DFT results

CdSTeZn in R3m, no. 160; DFT-HSE06; ΔHf: -0.71 eV/atom
AgP3Si2 in Imm2, no. 44; r2SCAN+rVV10; calculated electronic band gap: 0.00 eV
LaInBi2 in P21/m; DFT-r2SCAN; bulk modulus K: 50 GPa
Pd8Sb4Y3 in Fm-3m, no. 225; DFT-r2SCAN; average volume per atom: 19.1 Å³/atom
B4Be2GeO28Si5Sr8 in P1, no. 1; DFT-r2SCAN; ε∞: 2.88; min ω_opt(Γ): 77 1/cm; ω_max(Γ) with LO–TO splitting: 1456 1/cm
IO6Si3 in C2/m, no. 12, gap: G0W0, wavelength: 589, thickness: 500; an independent-particle absorption spectrum (r2SCAN, shifted to G0W0's gap); calculated absorption onset relative to the band gap: 0.10 eV; refractive index at a wavelength of 589 nm: 1.48; 589 nm birefringence: 0.096
chalcopyrite CaGeN2; DFT-r2SCAN; mass density: 4.45 g/cm³; cohesive energy: 4.68 eV/atom
BaSrZr2SeS5 in P21/m; r2SCANh; ε∞: 6.48; min ω_opt(Γ): 49 1/cm; ω_max(Γ) with LO–TO splitting: 383 1/cm
ZnGa2SnN4 in I-42m, temperature: 300; DFT-r2SCAN; lattice contribution to the c-axis thermal conductivity at 300 K from Boltzmann transport theory at the r2SCAN level: 74.33 W/(m·K)
Nb7V2O10 in P4/mmm, gap: HSE06, wavelength: 310, period: 100, width: 30, height: 150; r2SCAN+U, with independent particles; film n at 310 nm: 2.09; extinction coefficient κ of the film at a wavelength of 310 nm: 1.67
orthorhombic bismuth triborate; DFT-r2SCAN; average volume per atom: 8.9 Å³/atom [expt.: BiB3O6 (C2): volume = 11.13 Å³/atom (diffraction)]
BiIn4Te3 in Pm-3m, no. 221; r2SCAN+rVV10; ΔHf: -0.31 eV/atom
KLi4Na3O8 in P-3m1, no. 164; HSE06, on the structure from r2SCAN; ion-clamped dielectric constant from the HSE06 hybrid functional: 2.43
B2BaHfO6 in R-3, no. 148, temperature: 300; Boltzmann equation in r2SCAN; r2SCAN direction-averaged lattice thermal conductivity κL at 300 K: 2.25 W/(m·K); worst-direction phonon thermal conductivity kph at 300 K (Boltzmann transport, r2SCAN): 1.31 W/(m·K); max-to-min anisotropy ratio of the phonon thermal conductivity at 300 K from r²SCAN BTE calculations: 2.08; mean relative spectral width of the phonon modes at 300 K from Boltzmann transport theory at the r²SCAN level: 4.54 %; ratio of coherence conductivity κc to total lattice thermal conductivity κL at 300 K (BTE with the r2SCAN functional): 14.22 %
Co7Ni in P-6m2, no. 187; DFT-r2SCAN; net spin moment: 1.64 μB per atom
In2MgO6Sn in Ibca, no. 73, temperature: 300, bands: hse06, carriers: electrons, doping: 19; AMSET (r2SCAN's bands fitted to HSE06's, with spin-orbit coupling); thermoelectric power from AMSET for 10¹⁹ electrons/cm³ at 300 K: -120 μV K⁻¹; maximum n-type power factor at 300 K (AMSET): 3.8 μW/(cm K²); maximum n-type power factor along the best axis at 300 K (AMSET): 3.9 μW/(cm K²); AMSET n-type PF_best/PF_worst at 300 K and the optimal doping for the best axis: 1.1; ZT at optimal n-type doping (T = 300 K, assumed κL): 0.10
HgNi in Pm-3m, no. 221; DFT-r2SCAN; bulk modulus K: 142 GPa
HgSrZn4 in P-6m2, no. 187; r2SCAN, from the Fermi surface; average plasma frequency ωp: 5.66 eV
ScIn(PO4)2 in I-4m2; DFT-HSE06; average volume per atom: 10.8 Å³/atom
Cu11Zn3GeS15 in Cm, (010) surface; DFT-r2SCAN; E_surf: 0.52 J/m2
AgLaOTe in P4/nmm, no. 129; DFT-r2SCAN; elastic shear modulus: 33 GPa; elastic modulus (E): 85 GPa
AlSe4Zn3 in P-43m, no. 215; DFT-r2SCAN; mass density: 4.68 g/cm³; E_hull (compound itself excluded from the hull): 190 meV per atom; cohesive energy: 2.93 eV/atom; total density of states (TDOS) at EF: 0.32 per eV per atom
Al2BiS4 in P4/nnc, no. 126; r2SCAN+rVV10; mass density: 3.87 g/cm³; E_hull (compound itself excluded from the hull): -19 meV per atom; cohesive energy: 4.22 eV/atom
CoNiSi2Y in I-4m2, no. 119; DFT-PBEsol; elastic shear modulus: 85 GPa; elastic modulus (E): 215 GPa